Simulation summary

PbFBr (P4/nmm) by WC (remark: doubtful: it relaxed to a cell whose proportions differ from the given one's by over 8%) → atomic volume 22 Å³/atom; vs expt.: volume = 22.10 Å³/atom (diffraction)
NbTi3O8 (P2/m) by DFT-r2SCAN → closest interatomic contact involving niobium 1.998 Å
NbWS2Se2, nanosheet by DFT-r2SCAN → E_vac − EF 5.7 eV
Ta5MoC6 (C2/m), +1.8% shear strain between [010] and [001] by DFT-PBEsol → calculated bandgap energy 0.0 eV
HgBe3S3Se (P3m1) by MACE-MPA-0 (machine-learned potential) → K0 74 GPa
Nb2V2CN3 (Cm), -3% uniaxial strain along [001] by DFT-PBE → atomic volume 10 Å³/atom
Nb4CN2 (I4/mmm) by DFT-PBEsol → DOS within ~0.2 eV of EF 0.471 states/eV per atom
KCaCO3F (P-6m2), -3.6% biaxial strain in the (0001) plane, other dimensions held by HSE06@PBE → calculated bandgap energy 6.4 eV
Pu2C3-type La2C3, +1.6% biaxial strain in the (001) plane by DFT-PBE → DOS within ~0.4 eV of EF 0.671 states/eV per atom, strain energy per atom 4.779 meV/atom, average in-plane stress (tensile positive) 2.756 GPa
Sn2Ge2P2IBr, sheet, -1.5% biaxial strain in its plane by DFT-HSE06 → calculated min. direct gap 1.472 eV
ordered CsSn0.5Ge0.5Br3 (P4/m) by WC → directional harmonic mean hole mass ⟨1/mh*⟩⁻¹ 0.056 m_e
MnFe3Ni4 (I4/mmm), +1% uniaxial strain along [001] by MEAM (force field) → strain energy per atom 0.653 meV/atom, longitudinal stress in uniaxial tension (+) or compression (−) 1.813 GPa
KCr4V3O12 (R-3) by DFT-r2SCAN → largest atomic spin magnetic moment 3.090 μB
zinc-blende CuCl, started as zinc blende by DFT-PBEsol (remark: doubtful) → transverse elastic wave velocity in the polycrystal 1.582 km/s; vs expt.: transverse speed of sound = 1.456 km/s (zincblende, Hill average from single-crystal stiffnesses, ultrasonic pulse)
β-MoGe2, +0.5% biaxial strain in the (001) plane by DFT-PBE → frequency of the lowest Γ-point optical mode (negative values denote imaginary frequencies) 180.3 cm⁻¹
wurtzite ZnS (P63mc), +0.75% uniaxial strain along [0001] by GW (G0W0@PBEsol) → calculated bandgap energy 3.3 eV; vs expt.: unstrained ZnS (2H, P63mc): band gap = 3.91 eV (2 K, gap at Gamma)
NbMoSe2Te2 (P-6m2) by DFT (LDA) → calculated bandgap energy 0.0 eV
α-Sn (Fd-3m) by GFN1-xTB (tight binding) → atomic volume 34 Å³/atom; vs expt.: volume = 34.19 Å³/atom (diffraction)
Ag5CuSn2 (Pmm2), +6.75% shear strain between [010] and [100] by optB88-vdW → DOS within ~0.2 eV of EF 0.293 states/eV per atom
GaAl2PAs2 (I-4m2), +3% biaxial strain in the (001) plane, other dimensions held by DFT-r2SCAN → frequency of the lowest Γ-point optical mode (negative values denote imaginary frequencies) 96.89 cm⁻¹
BaMg4Si3 (P4/mmm) by r2SCAN+rVV10 → K0 56 GPa
MgFeCr4O8 (Imm2) by DFT-PBE → atomic volume 11 Å³/atom
MgZn2S3 (Cm), Cm order by PET-OMat-S (machine-learned potential) → enthalpy of formation -1.0 eV per atom
CsKSnCl6 (F-43m), -2.4% uniaxial strain along [001] by DFT-PBE → atomic volume 32 Å³/atom